Calculated properties

[PET-OMat-S (machine-learned potential)] YNi4Ga (Cmmm): volume = 14.1 Å3/atom
[rSCAN] AlPS4 (I-4), ε_biax = +1% in the (001) plane: volume = 22.8 Å3/atom; vs expt.: unstrained AlPS4 (P222): volume 23.99 Å³/atom (diffraction)